Calculated properties

- ordered NiGe0.25Si0.75 (R3, No. 146): PBEsol electronic density of states near the Fermi level (within about 0.2 eV) 0.368 states/eV per atom
- NiPdCoFe (Pmmm, No. 47), -3% uniaxial strain along [010]: r2SCAN electronic density of states near the Fermi level (within about 0.2 eV) 0.458 states/eV per atom, Fermi velocity averaged over the Fermi surface 4.636 10⁵ m/s, spin polarization near the Fermi level -39.78 %, maximum site-projected spin moment 3.118 μ_B
- indium monoantimonide-IV (Cmcm, No. 63): LDA atomic volume 26.7 Å³/atom [observed: InSb (F-43m): volume 34.12 Å³/atom (diffraction)]
- Ta2LaLuO8 (P2, No. 3): PBEsol (remark: doubtful: it includes the strain energy of another functional's geometry) ΔE_f -3.25 eV/atom
- Be3ZnO4 (Amm2): MACE-MPA-0 (machine-learned potential) (remark: without LO-TO splitting) top zone-centre optical mode 879 cm⁻¹
- niobyl phosphate (P4/nmm, No. 129), started as P4/n: rSCAN (remark: doubtful: it includes the strain energy of another functional's geometry) ΔE_f -2.76 eV/atom
- ordered CdS0.5Te0.5 (P3m1, No. 156), +1.5% biaxial strain in the (0001) plane: MACE-MPA-0 (machine-learned potential) (remark: without LO-TO splitting) top zone-centre optical mode 224 cm⁻¹
- In2O3 (P3121), +0.5% biaxial strain in the (11-20) plane: r2SCAN (remark: doubtful) hole effective mass (harmonic mean over directions) 1.998 m_e
- ZrHfN2 (P4/mmm): PBEsol lowest optical phonon frequency at Γ (imaginary shown as negative) 177.3 cm⁻¹
- HfAl2PbO6 (P4/mmm, No. 123): r²SCAN+rVV10 θ_D from the mean sound velocity 603.9 K
- TiMoS4 (P-6m2), -1% uniaxial strain along [1-100]: rev-vdW-DF2 atomic volume 18.2 Å³/atom
- NbTiSi2 (Pmmm, No. 47), -3% uniaxial strain along [010]: PBE atomic volume 15.3 Å³/atom
- Ru3Mn (P4/mmm, No. 123): PBEsol (remark: doubtful) density ρ 11.73 g/cm³, avg. NN distance r_NN 2.565 Å, lattice parameter along the a axis 2.636 Å, lattice parameter c 7.297 Å, average distance from the Ru site to its 8 nearest neighbors 2.611 Å
- In2GeSiO7 (Cm, No. 8): HSE06 calculated electronic band gap 4.27 eV
- Nb2WC3 (P-3m1, No. 164), at 10 GPa: rev-vdW-DF2 calculated electronic band gap 0.00 eV
- GaInPAs (R3m, No. 160), -0.75% biaxial strain in the (0001) plane: PET-MAD-S 1.6 (machine-learned potential) total energy per atom referenced to zero strain 1.137 meV per atom, mean in-plane stress σ_∥ (positive = tensile) -1.012 GPa